Li3VO4 (I-42m) | r²SCAN (remark: without LO-TO splitting) | highest Γ-point phonon frequency 839 cm⁻¹; vs measured: Li3VO4 (Pmn21): highest zone-centre phonon 884 cm⁻¹ (powder, infrared absorption)
cubic intermetallic LaPt$_4$Zn (F$\bar{4}$3m) | optB88-vdW | density of states N(E) averaged over approximately E$_F$ ± 0.2 eV 0.362 states/eV per atom
hcp Sr (P63/mmc) | DFT-LDA (remark: without LO-TO splitting) | highest Γ-point phonon frequency 101 cm⁻¹
GaIn4As5 (Cm) | MACE-MPA-0 (machine-learned potential) | cell volume per atom 28.5 Å3/atom
Mg3Ti2 (R-3m) | GGA-PBEsol | elastic modulus C$_{33}$ 135.3 GPa | elastic modulus C$_{44}$ 18.64 GPa | Hill-averaged Poisson ratio 0.333 | polycrystalline longitudinal elastic wave velocity v$_l$ 5.666 km s⁻¹ | shear sound speed (polycrystalline) 2.836 km s⁻¹ | elastic-constant Debye temperature T$_D$ 350.8 K
tetragonal Cs$_2$HgSe$_4$Si (I$\bar{4}$) | DD-r2SCANH | theoretical energy band gap 2.91 eV
Ti2HfRh3 (P4/mmm) | r2SCAN+SOC (remark: doubtful: it includes the strain energy of another functional's geometry) | heat of formation -0.83 eV/atom
1T-HfSe$_2$, uniaxial strain ε = +1.6% along [1$\bar{1}$00] | vdW-DF3-opt1 | theoretical energy band gap 0.39 eV; vs measured: HfSe2 (P-3m1): band gap 1.13 eV (n-type)
Nb6IrRh (Pm-3) | r²SCAN | cell volume per atom 17.0 Å3/atom
Ti2WB2 (P4/mbm) | BEEF-vdW | cell volume per atom 11.6 Å3/atom
monoclinic intermetallic Co$_2$Fe$_3$ (C2/m) | PBEsol+DMFT | maximum long-time d-shell magnetic moment in the paramagnetic phase 2.126 μB | largest instantaneous d-shell moment m$_{inst}$ 2.531 μB
hexagonal molybdenum phosphide MoP (P$\bar{6}$m2) | GGA-PBEsol | elastic-constant Debye temperature T$_D$ 604.0 K; vs measured: Debye temperature 573 K (hexagonal WC-type, single crystal, calorimetric, specific heat)
tetragonal Br$_2$Cl$_4$Cs$_2$Se (I4/mmm), +3% equibiaxial strain in (001) | AM05 | theoretical energy band gap 2.26 eV
rhombohedral barium nickel chloride BaNiCl$_6$ (R$\bar{3}$m) | HSE | theoretical E$_g$^dir 1.396 eV
AsP (P-3m1), at 6 GPa | DFT-LDA | lowest optical-branch frequency at the BZ center (negative for an imaginary mode) 65.19 cm⁻¹
orthorhombic AgCu$_2$PS$_4$ (Pmn2$_1$), uniaxial strain ε = +2.4% along [010] | r²SCAN | cell volume per atom 18.6 Å3/atom
GeSi3 (Cmcm), -1.5% biaxial strain in the (001) plane | r²SCAN | energy difference ΔE with respect to the unstrained lattice 6.347 meV per atom | half-trace of the in-plane stress tensor (compression negative) -3.273 GPa
MnRuZn4 (P4/mmm) | HSEsol (remark: doubtful: it relaxed to a cell whose proportions differ from the given one's by over 8%) | lowest optical-branch frequency at the BZ center (negative for an imaginary mode) 99.98 cm⁻¹
beta-NaFeO2-type MgN$_2$Si | r²SCAN | lowest optical-branch frequency at the BZ center (negative for an imaginary mode) 223.3 cm⁻¹ | average high-frequency dielectric constant 4.074 | static refractive index n(0) averaged over directions 2.018
trigonal Se$_4$Sn$_3$Te$_2$ (P$\bar{3}$m1) | rVV10 | lowest optical-branch frequency at the BZ center (negative for an imaginary mode) 19.91 cm⁻¹
CuGaW2O6 (R3) | GGA-PBEsol | heat of formation -1.52 eV/atom
tetragonal AsB$_4$P$_2$Sb (P$\bar{4}$m2) | r²SCAN | theoretical density 4.601 g/cm³ | mean nearest-neighbor separation 2.036 Å | lattice constant a 3.368 Å | unit-cell edge length c 9.602 Å | mean bond length between the B site and its 4 nearest neighbours 2.071 Å
orthorhombic intermetallic La$_2$Ir$_2$Ni (Immm) | PET-OMat-S (machine-learned potential) (remark: without LO-TO splitting) | highest Γ-point phonon frequency 225 cm⁻¹
tetragonal cesium molybdenum fluoride Cs$_2$MoF$_5$ (P4/mmm), +0.75% equibiaxial strain in (001) | HSE (remark: not the ground state) | theoretical energy band gap 3.35 eV
Ti3W3Al2C4 (P3m1) | GAM | cell volume per atom 11.9 Å3/atom
Hf2GaC (P63/mmc) | DFT-LDA | density of states N(E) averaged over approximately E$_F$ ± 0.2 eV 0.299 states/eV per atom
ferroelectric NNaO$_2$ | DD-RSH-CAM | theoretical E$_g$^dir 8.152 eV; vs measured: optical gap 3.14 eV (single crystal, 298 K, approximate, optical absorption edge)
tetragonal ordered Ba$_{0.5}$Sr$_{0.5}$In (P4/mmm) | DFT-LDA | density of states N(E) averaged over approximately E$_F$ ± 0.2 eV 0.564 states/eV per atom | average band velocity magnitude at E$_F$ 5.711 10⁵ m/s
cubic rubidium magnesium cadmium fluoride Rb$_2$MgCdF$_6$ (Fm$\bar{3}$m) | DSH | theoretical E$_g$^dir 10.83 eV
monoclinic F$_6$NS$_2$Sb (C2/m), at a pressure of 2 GPa | r2SCAN+D3(BJ) (remark: without LO-TO splitting) | highest Γ-point phonon frequency 1564 cm⁻¹
orthorhombic intermetallic W$_3$Ru (Immm) | r²SCAN | theoretical density 17.56 g/cm³ | mean nearest-neighbor separation 2.669 Å | lattice constant a 3.127 Å | lattice parameter b 4.467 Å | unit-cell edge length c 8.835 Å | mean bond length between the W site and its 8 nearest neighbours 2.708 Å
orthorhombic silver aluminum sulfide AgAlS$_2$ (Pna2$_1$) | optB88-vdW (remark: doubtful: it includes the strain energy of another functional's geometry) | heat of formation -0.94 eV/atom